Simulation summary

Task: estimate the r²SCAN+U result for Rb₂Co₂O₅ (space group #166).
Answer: maximum on-site magnetic moment 2.75 μB, magnetization 0.00 T and FM stabilisation energy against the most favourable competing order -464 meV per magnetic atom

Task: estimate the r²SCAN+U result for NiCoO₄ (space group #10).
Answer: maximum on-site magnetic moment 1.02 μB, magnetization 0.00 T and FM stabilisation energy against the most favourable competing order -8 meV per magnetic atom

Q: What does DFT-r2SCAN give for Fe₄ZrN₅ (space group #156)?
A: The maximum on-site magnetic moment is 3.27 μB, the magnetization is 0.00 T and the modulus of the electron spin polarization P(EF) is 0.0 %.

Task: estimate the r²SCAN+U result for ScCrO3 (space group R-3).
Answer: maximum on-site magnetic moment 2.44 μB, magnetization 0.00 T and FM stabilisation energy against the most favourable competing order -12 meV per magnetic atom
In experiments on ScCrO3 (Pnma), the ordered moment is 2.7 μB (for Cr, 1.5 K, neutron powder diffraction).

Task: estimate the r²SCAN+rVV10 result for CrWBr₆ (space group #162).
Answer: maximum on-site magnetic moment 2.64 μB, magnetization 0.00 T and FM stabilisation energy against the most favourable competing order -159.1 meV per magnetic atom

Task: estimate the DFT-r2SCAN result for Ba₃La₂Cu₄O₁₀ (space group #107).
Answer: maximum on-site magnetic moment 0.74 μB, magnetization 0.00 T and FM stabilisation energy against the most favourable competing order -78 meV per magnetic atom

Q: What does r²SCAN+U give for FeCrO₃ (space group #14)?
A: The maximum on-site magnetic moment is 3.88 μB, the magnetization is 0.00 T and the FM stabilisation energy against the most favourable competing order is -134 meV per magnetic atom.

Task: estimate the r²SCAN+U result for Cs₂FeO(PO₄) (space group #9).
Answer: maximum on-site magnetic moment 3.68 μB, magnetization 0.00 T and FM stabilisation energy against the most favourable competing order -208 meV per magnetic atom

Q: What does DFT-r2SCAN give for ThFeSi (space group #109)?
A: The maximum on-site magnetic moment is 2.33 μB, the magnetization is 0.00 T, the modulus of the electron spin polarization P(EF) is 0.0 % and the FM stabilisation energy against the most favourable competing order is -46.6 meV per magnetic atom.

Q: What does DFT-r2SCAN give for GdCoGe (space group #62)?
A: The maximum on-site magnetic moment is 7.06 μB, the magnetization is 0.00 T and the modulus of the electron spin polarization P(EF) is 0.0 %.

Task: estimate the r²SCAN+rVV10 result for CsMnTe2 (space group I-4m2).
Answer: maximum on-site magnetic moment 4.14 μB, magnetization 0.32 T, modulus of the electron spin polarization P(EF) 100 % and FM stabilisation energy against the most favourable competing order 22 meV per magnetic atom

Task: estimate the DFT-r2SCAN result for Rb₂CdPdF₆ (space group #225).
Answer: maximum on-site magnetic moment 1.40 μB, magnetization 0.00 T and FM stabilisation energy against the most favourable competing order -22 meV per magnetic atom

Q: What does DFT-r2SCAN give for Ru₂MnGe (space group #63)?
A: The maximum on-site magnetic moment is 3.47 μB, the magnetization is 0.00 T, the modulus of the electron spin polarization P(EF) is 0.0 % and the FM stabilisation energy against the most favourable competing order is -17 meV per magnetic atom.
Measurements on Ru2MnGe (Fm-3m) find an ordered moment of 3.8 μB (for Mn, neutron diffraction).

Task: estimate the DFT-r2SCAN result for NaMn3Te4 (space group R-3m) (remark: the magnetic order is undecided).
Answer: maximum on-site magnetic moment 4.34 μB, magnetization 0.00 T, modulus of the electron spin polarization P(EF) 0.0 % and FM stabilisation energy against the most favourable competing order -18.2 meV per magnetic atom

Task: estimate the DFT-r2SCAN result for EuMnSi (space group #194).
Answer: maximum on-site magnetic moment 6.76 μB, magnetization 0.00 T, modulus of the electron spin polarization P(EF) 0.0 % and FM stabilisation energy against the most favourable competing order -62 meV per magnetic atom

Q: What does DFT-r2SCAN give for TlLa2MnS5 (space group I4/mcm)?
A: The maximum on-site magnetic moment is 3.59 μB, the magnetization is 0.21 T, the modulus of the electron spin polarization P(EF) is 100 % and the FM stabilisation energy against the most favourable competing order is 11 meV per magnetic atom.